Simulation summary

CrFeIr2 (Pmmm), +3% biaxial strain in the (001) plane; TM (remark: doubtful); density of states N(E) averaged over approximately E$_{F}$ ± 0.2 eV: 1.007 states/eV per atom; average Fermi velocity: 3.285 10⁵ m/s; spin polarisation in the vicinity of the Fermi level: -23.15 %; highest spin magnetic moment among all atomic sites: 2.745 μB
AlBrF$_{2}$ (No. 12); PET-OMAD-S+D3(BJ) (machine-learned potential) (remark: doubtful: it relaxed to a cell whose proportions differ from the given one's by over 8%); average volume per atom: 19.6 A^3/atom
Ag$_{3}$NiPt$_{2}$ (No. 12), lattice fixed to that of Pt$_{2}$NiCu$_{3}$; PBEsol; bulk modulus K: 433 GPa
Sn$_{2}$V (No. 181); PBEsol+DMFT; long-time d-shell moment in the paramagnet (maximum over sites): 0.803 μB; largest instantaneous d-shell magnetic moment: 2.181 μB; mass enhancement m*/m: 1.742
CrRu$_{8}$ (No. 139); GFN1-xTB (tight binding); lowest zone-center optical phonon frequency (negative if imaginary): 117.0 1/cm
Al$_{3}$Zn$_{7}$ (No. 12); PBEsol; average volume per atom: 14.9 A^3/atom
Nb$_{3}$Ru$_{5}$Ti$_{2}$ (No. 123), under 10 GPa; PBEsol; average volume per atom: 14.4 A^3/atom
La2SiO2 (I4/mmm); HISS+SOC; average volume per atom: 22.3 A^3/atom
PdSiTi (No. 62); HSE06; E$_{form}$: -0.97 eV atom⁻¹
AsK$_{2}$Tl (No. 38); PBEsol; lowest zone-center optical phonon frequency (negative if imaginary): 46.20 1/cm
La2SiBr2 (P-3m1); r2SCAN+D3(BJ); theoretical band gap: 0.50 eV
AgFe$_{2}$Ga$_{3}$ (No. 123), lattice fixed to that of Fe$_{2}$AgAl$_{3}$; HSE06; theoretical band gap: 0.00 eV
Fe3Ge (Fm-3m), spins ferromagnetic; PBEsol; total magnetic moment per atom: 1.29 μB per atom; vs observed: Fe3Ge (Fm-3m): saturation moment per atom 1.323 μB (saturation magnetisation)
CS$_{14}$ (No. 166), under 3 GPa; r2SCAN+D3(BJ); average volume per atom: 21.8 A^3/atom; vs observed: CS14 (R-3m) at ambient pressure: volume 25.30 Å³/atom (diffraction)
Si$_{2}$Sr (No. 212); LDA (remark: without LO-TO splitting); ω$_{max}$(Γ): 429 1/cm
Ag2HgSiSTe3 (Cm); r2SCAN; hole eff. mass (directional harmonic avg.): 0.229 m₀